Simulation summary

| Crystal | Space group | Case | Method | Remark | Result | measured |
|---|---|---|---|---|---|---|
| AlAu3O6 (aluminum gold oxide) | C2/m | +0.5% [010] uniaxial strain | PBEsol | - | calculated band gap 0.91 eV | - |
| IrF4 (iridium tetrafluoride) | Fdd2 | +1% equibiaxial strain in (100) | optPBE-vdW | - | magnetic moment 0.20 μB per atom | - |
| ZrRuFeSn intermetallic | F-43m | - | SevenNet-0 (machine-learned potential) | - | lowest optical phonon at the zone centre (negative if imaginary) 76.84 cm⁻¹ | - |
| Ba2IrCuZn4 | Amm2 | - | PBEsol | - | volume 22.1 Å³ per atom | - |
| RaSrSTe | Cm | - | PET-MAD-S 1.6 (machine-learned potential) | - | transverse speed of sound in a polycrystal 1.862 km/s; elastic Debye temperature 186.3 K | - |
| Hg5ZnSe5Te | P3 | +3% equibiaxial strain in (0001) | mBJ | - | calculated band gap 0.37 eV | - |
| HgMn3Se3Te | P3m1 | AFM, alternating (11-20) planes | r²SCAN+rVV10 | - | largest spin moment on one atom 4.408 μB; energy relative to the ferromagnetic start -94.62 meV per Mn atom | - |
| MoGe2 (molybdenum digermanide) | P6_222 | +0.75% equibiaxial strain in (0001) | r2SCAN | - | calculated band gap 0.00 eV | unstrained MoGe2 (phase not stated): band gap = 0 eV (metallic, no gap) |
| MnCu5P | P4/mmm | - | WC | - | magnetic moment 0.60 μB per atom | - |
| In2BSbAs2 | Imm2 | -1% [100] uniaxial strain | LDA | - | calculated band gap 0.00 eV | - |
| TiS (titanium monosulfide) | P-6m2 | +2.4% equibiaxial strain in (11-20) | PBEsol | - | volume 14.8 Å³ per atom | unstrained TiS (R-3m): volume = 14.86 Å³/atom (diffraction) |
| RbAlSe2O8 | P-3m1 | - | SevenNet-l3i5 (machine-learned potential) | without LO-TO splitting | highest zone-center phonon 960 cm⁻¹ | - |
| Rh7Tl intermetallic | Fm-3m | - | PBEsol | - | calculated band gap 0.00 eV | - |
| Co2PdNi9 intermetallic | P4/mmm | - | SevenNet-0 (machine-learned potential) | - | bulk modulus 217 GPa | - |
| Ga6NPAs4 | Pm | - | GFN1-xTB (tight binding) | - | volume 21.6 Å³ per atom | - |
| P (phosphorus) | R-3m | - | r²SCAN+D3(BJ) | - | calculated smallest direct gap 3.019 eV | P (orthorhombic layered black phosphorus, Cmce): band gap = 0.3 eV (electrical measurements) |
| HgCu8 intermetallic | I4/mmm | - | SevenNet-l3i5 (machine-learned potential) | - | lowest optical phonon at the zone centre (negative if imaginary) 81.84 cm⁻¹ | - |
| AlGaTe2 | Cm | +1.5% biaxial strain in the (001) plane | r²SCAN+D3(BJ) | - | volume 31.5 Å³ per atom | - |
| Cu3Al2InSe6 (copper aluminum indium selenide) | C2 | - | r²SCAN+D3(BJ) | - | formation energy -0.55 eV per atom | - |
| Cu2ZrTe3 (copper zirconium telluride) | Imm2 | under an applied pressure of 2 GPa | WC | - | calculated band gap 0.42 eV | - |
| Cu2HgSnS2Se2 | P1 | - | PBEsol | - | formation energy -0.28 eV per atom | - |
| Sn2Sb2Te3S2 | Cm | -3% equibiaxial strain in (100) | LDA | doubtful | energy relative to the unstrained cell 20.08 meV/atom | - |
| NiNb2O6 | P-421m | - | r2SCAN | doubtful | hole mass (harmonic mean over directions) 5.653 m_e | - |
| Cr2NiB2 | Immm | - | r²SCAN+rVV10 | - | density of states within about 0.2 eV of the Fermi level 0.533 states/eV per atom | - |